tetragonal CrLi2F6 in P42/mnm, No. 136, (100) face, t_film = 4.6 Å / PBE+U (remark: doubtful: it includes the strain energy of another functional's geometry) / surface energy per unit area 0.85 J/m²
hexagonal Al2CuIr in P63mc, No. 186, gold-on-iridium substitution, sublattice concentration 1/8 / DFT-PBEsol / N(E) within ~0.4 eV of EF 0.364 states/eV per atom
hexagonal PbTi3 in P63/mmc, No. 194, (0001) face, t_film = 7.1 Å / DFT-PBEsol / ⟨dNN⟩ 2.848 Å / separation of the film's two opposite outermost atomic planes 5.400 Å / shortest interatomic contact 2.817 Å
cupric telluride, arsenic-on-tellurium substitution in a sheet, sublattice concentration 1/16 / DFT-r2SCAN / N(E) within ~0.4 eV of EF 0.350 states/eV per atom
orthorhombic Ti3ZrSi8 in Amm2, No. 38, neutral titanium monovacancy (site 2 of 2), 36-atom simulation cell, with respect to the elemental phases / vdW-DF-C09 (remark: doubtful: it includes the strain energy of another functional's geometry) / formation energy 3.13 eV
Ag in Fm-3m, Au substituting for Ag, 1 in 27 / DFT-PBE (remark: doubtful: it includes the strain energy of another functional's geometry) / ΔE_sub -0.16 eV
monoclinic Ga5InTe6 in Cm, No. 8 / optB88-vdW (remark: doubtful: it includes the strain energy of another functional's geometry) / formation energy from the elements -0.33 eV per atom
hexagonal EuCa in P-6m2, No. 187, (11-20) face, t_film = 11.7 Å / DFT-PBE (remark: doubtful) / N(E) within ~0.2 eV of EF 1.581 states/eV per atom / spin polarization near EF 33.97 %
rhombohedral Al4C3 in R-3m, (11-20) surface, 8.3 Å film / DFT-r2SCAN / theoretical band gap 1.22 eV; vs experimental value: bulk Al4C3 (R-3m): band gap 2.0 eV (approximate value)
hexagonal NiSe in P63/mmc, (10-10) surface, 12.7 Å film / DFT-PBEsol / surface energy per unit area 0.66 J/m²
trigonal MoWN2 in P3m1, No. 156, sulfur-on-nitrogen substitution (site 1 of 8), doped with 4.17% sulfur / DFT-r2SCAN / N(E) within ~0.4 eV of EF 0.390 states/eV per atom
MnP-type platinum monosilicide / DFT-PBE / lattice parameter along the a axis 5.657 Å / b-axis lattice constant 3.635 Å / c 5.978 Å / mass density 12.06 g/cm^3 / ⟨dNN⟩ 2.437 Å / shortest interatomic contact 2.437 Å; vs experimental value: a = 5.595, b = 3.603, c = 5.932 Å (diffraction, on the paper's own axes), density 12.4 g/cm³ (orthorhombic, 298 K)
wurtzite copper monochloride, (11-20) face, t_film = 3.7 Å / PBE+D3(BJ) / electron affinity 3.17 eV
1T-platinum(IV) selenide, neutral hydrogen in an interstitial position, supercell of 27 atoms / PBE+D3(BJ) / largest host-atom relaxation distance 0.456 Å
matlockite-type barium hydride chloride, (100) face, t_film = 4.3 Å / DFT-PBEsol / separation of the film's two opposite outermost atomic planes 2.648 Å / shortest interatomic contact 2.530 Å
SnGe7 in R3m, Ga substituting for Ge (site 6 of 7), 1 in 28 / DFT-PBEsol / N(E) within ~0.4 eV of EF 0.103 states/eV per atom
tetragonal MoGeSi in I4mm, No. 107 / DFT (LDA) / bulk elastic modulus 204 GPa
BaSrHfZrO6 in P4/mmm, In substituting for Zr, 1 in 4 / DFT-PBEsol / lattice parameter along the a axis 4.146 Å / c 16.63 Å / ⟨d⟩ from the doped site to its 6 NNs 2.122 Å / atomic volume change ΔΩ/Ω0 0.513 %
triclinic Pt3Te2Se2S2 in P1, No. 1 / PET-OMat-S (machine-learned potential) / ΘD (elastic) 209.2 K
tetragonal TlCsClBr in P4mm, No. 99, (110) face, t_film = 13.7 Å / DFT-PBEsol / ionization energy 5.22 eV
orthorhombic Ti4CN in Cmmm, No. 65, neutral carbon monovacancy, 24-atom simulation cell, with respect to the elemental phases / DFT-PBE (remark: doubtful: it includes the strain energy of another functional's geometry) / formation energy 2.43 eV
trigonal AlGa2N3 in P3m1, No. 156, neutral nitrogen interstitial, supercell of 36 atoms / DFT-PBE / largest host-atom relaxation distance 0.605 Å
epsilon-dititanium nitride in P42/mnm, No. 136, (100) face, t_film = 9.9 Å / DFT-PBE / work function 3.29 eV
orthorhombic Ni2GeSi in Pmn21, No. 31, (100) face, t_film = 8.5 Å / MACE-MPA-0 (machine-learned potential) / surface energy per unit area 1.58 J/m²